crystal; symmetry; system; theory; remark; result; measured
InSiTe3; -; 2D form; r²SCAN; -; theoretical VBM–CBM gap 1.12 eV; -
Heusler Co2FeGe; Fm-3m; -; r²SCAN; -; net magnetization 1.50 μB per atom; net moment 1.44 μB/atom
Ag2Rh4Sc2B; I4/mmm; in the Sc2Rh4Cu2B lattice; DFT-LDA; -; average DOS within approximately ±0.2 eV of the Fermi level 0.320 states/eV per atom; -
Zn2Hg3Te5; Cm; -; PET-OMat-S (machine-learned potential); without LO-TO splitting; maximum zone-center phonon frequency (no LO-TO splitting) 164 cm⁻¹; -
Ga2AgNaSe4; I-42m; -; MACE-MPA-0 (machine-learned potential); without LO-TO splitting; maximum zone-center phonon frequency (no LO-TO splitting) 233 cm⁻¹; -
Nb2CoLaO7Br; P4/mmm; -; TASK; -; "average DOS within approximately ±0.4 eV of the Fermi level 0.241 states/eV per atom; spin polarisation near the Fermi level -96.82 %; highest spin moment of any atom 2.692 μB"; -
Al6NP4As; P3m1; under 6 GPa pressure; r²SCAN; -; "threshold energy for strong absorption (10 per micrometer) 3.833 eV; optical reflectance for 589 nm light 24.81 %; index of refraction at 589 nm 2.983; imaginary part of the refractive index at 589 nm 0.062; index of refraction at 193 nm 1.964; imaginary part of the refractive index at 193 nm 2.807"; -
Ni2RuAl4; R3m; -; MACE-MPA-0 (machine-learned potential); -; "G_VRH 53.44 GPa; Hill-averaged Young's modulus 141.1 GPa; elastic tensor component C11 180.0 GPa; elastic tensor component C12 98.32 GPa; elastic tensor component C13 86.59 GPa; elastic tensor component C33 297.5 GPa"; -
C34H28N4; C2/m; -; r²SCANh; -; theoretical VBM–CBM gap 1.55 eV; -
PtPdV; Fddd; -; r²SCAN+SOC; -; average DOS within approximately ±0.4 eV of the Fermi level 0.741 states/eV per atom; -
NbPd2; Immm; +1.2% biaxial strain in the (001) plane; GGA-PBEsol; -; "average DOS within approximately ±0.2 eV of the Fermi level 0.626 states/eV per atom; mean magnitude of the group velocity on the Fermi surface 5.399 10⁵ m/s; strain-induced change in total energy 5.397 meV/atom; average in-plane stress (σ_xx + σ_yy)/2 (tensile > 0) 4.619 GPa"; -
PbSi4; Imm2; -; TPSS; -; average DOS within approximately ±0.2 eV of the Fermi level 0.067 states/eV per atom; -
Al2O3; Pna21; -; HSE; -; "threshold energy for strong absorption (10 per micrometer) 8.305 eV; optical reflectance for 589 nm light 6.347 %; index of refraction at 589 nm 1.674; imaginary part of the refractive index at 589 nm 0.000; index of refraction at 193 nm 1.820; imaginary part of the refractive index at 193 nm 0.000"; Al2O3 (phase not stated): refractive index 1.76 (mean index)
Co4IrNiAl6; P4mm; -; SevenNet-l3i5 (machine-learned potential); -; lowest q = 0 optical phonon frequency ν_opt (minus sign if imaginary) 60.22 cm⁻¹; -
Al2GaScO6; P-3m1; -; GGA-PBEsol; -; Debye temperature from elastic constants 746.6 K; -
CuMgAs; I41md; -; r²SCAN; -; average DOS within approximately ±0.2 eV of the Fermi level 0.263 states/eV per atom; -
MnMo3Se8; R-3m; in the Cr3MnSe8 lattice; r²SCAN+rVV10; -; net magnetization 0.45 μB per atom; -
Sr3BaO8; Pmm2; -; HSE; -; theoretical VBM–CBM gap 4.16 eV; -
MnPbNaH6; F-43m; -; MACE-MPA-0 (machine-learned potential); -; bulk elastic modulus 32 GPa; -
C12H10N2Te2; P1; -; rVV10; doubtful: the cell isn't fully relaxed; lowest q = 0 optical phonon frequency ν_opt (minus sign if imaginary) 35.52 cm⁻¹; -
HgPb2S3; I4/mmm; -; MACE-MPA-0 (machine-learned potential); -; E_form -0.34 eV/atom; -
SrCaAu2In2; P-3m1; -; PET-OMat-S (machine-learned potential); -; "G_VRH 19.84 GPa; Hill-averaged Young's modulus 51.65 GPa; elastic tensor component C11 96.71 GPa; elastic tensor component C12 52.48 GPa; elastic tensor component C13 25.84 GPa; elastic tensor component C33 41.23 GPa"; -
V2LuLaO8; I-4m2; -; HSE; -; theoretical VBM–CBM gap 4.47 eV; -
RuYPO; P4/nmm; -1% biaxial strain parallel to (001); r²SCAN; -; mean atomic volume 15.5 Å³/atom; -